Benchmark for NaMoO2(PO4) (P21/c)

### Volume
| source | value | notes |
|---|---|---|
| r2SCAN meta-GGA | 12.78 Å³/atom | calculated |
| measured | 12.76 Å³/atom | diffraction |